Computed values

crystal  symmetry  method  remark  highest optical phonon frequency at Γ [1/cm]  experiment
monoclinic NiBi2  C2/m, no. 12  r2SCAN+rVV10  without LO-TO splitting  214  -
trigonal Ca3TeS2  P-3m1, no. 164  r2SCAN+rVV10  without LO-TO splitting  298  -
La2O2Se  I4/mmm  r²SCAN  without LO-TO splitting  447  -
cubic LiBa4Sb3O12  Im-3m, no. 229  r²SCAN  without LO-TO splitting  720  -
pyrochlore Cu2Hg2SF6  -  PBEsol+U  has imaginary modes; without LO-TO splitting  463  -
monoclinic MgAl(HPO4)(PO4)·2H2O  P21, no. 4  r²SCAN  without LO-TO splitting  3754  -
tetragonal scheelite lutetium niobate  -  r²SCAN  without LO-TO splitting  799  -
orthorhombic lutetium tungstate  -  r²SCAN  without LO-TO splitting  1023  -
tetragonal LiFe2F6  P42nm, no. 102  r2SCAN+U  without LO-TO splitting  563  -
orthorhombic TiP2S6  Fdd2, no. 43  r²SCAN  without LO-TO splitting  619  -
tetragonal Ba3Nb2O7  I4/mmm, no. 139  r²SCAN  without LO-TO splitting  528  -
tetragonal samarium chromate(V)  I4122, no. 98  r2SCAN+U  without LO-TO splitting  888  -
SrMg5P4  P-3m1  r²SCAN  without LO-TO splitting  359  -
triclinic Fe3TiO6  P1, no. 1  r2SCAN+U  without LO-TO splitting  677  -
tetragonal FePdOTe  P4/nmm, no. 129  r²SCAN  without LO-TO splitting  533  -
tetragonal CuGaSiSe4  I-4, no. 82  r²SCAN  without LO-TO splitting  413  -
monoclinic BiTeO4  Cc, no. 9  r²SCAN  without LO-TO splitting  743  -
orthorhombic silver antimony sulfide  Pnma, no. 62  r2SCAN+rVV10  without LO-TO splitting  338  -
orthorhombic SrNb6O16  Amm2, no. 38  r²SCAN  has imaginary modes; without LO-TO splitting  873  -
AgAlTeSe  Cc  r2SCAN+rVV10  without LO-TO splitting  355  -
monoclinic Ag2In2GeS6  Cc, no. 9  r²SCAN  without LO-TO splitting  429  -
CsIO3  Pmn21  r²SCAN  without LO-TO splitting  797  -
GeO2  Ima2  r²SCAN  without LO-TO splitting  1002  GeO2 (rutile-type, P42/mnm): highest zone-centre phonon 873 cm⁻¹ (300 K, micro-Raman spectroscopy)
orthorhombic CaBi2O5  Cmcm, no. 63  r²SCAN  has imaginary modes; without LO-TO splitting  572  -
BaCaZnTe3  Cmcm  r2SCAN+rVV10  has imaginary modes; without LO-TO splitting  211  -
orthorhombic LaInOSe2  Aem2, no. 39  r²SCAN  has imaginary modes; without LO-TO splitting  457  -
baddeleyite-type niobium oxynitride  P21/c, no. 14  r²SCAN  without LO-TO splitting  809  -
tetragonal CuRuO4  I41/a, no. 88  r2SCAN+rVV10  has imaginary modes; without LO-TO splitting  802  -
hexagonal Zr5Sn3P  P63/mcm, no. 193  r²SCAN  without LO-TO splitting  380  -
rhombohedral Ba3Mn2RuO9  R3m, no. 160  r2SCAN+U  without LO-TO splitting  706  -
monoclinic Ag5Bi2F12  C2/m, no. 12  r²SCAN  has imaginary modes; without LO-TO splitting  423  -
monoclinic Cu2(CH4N2S)(CN)2  P21, no. 4  r²SCAN  without LO-TO splitting  3615  -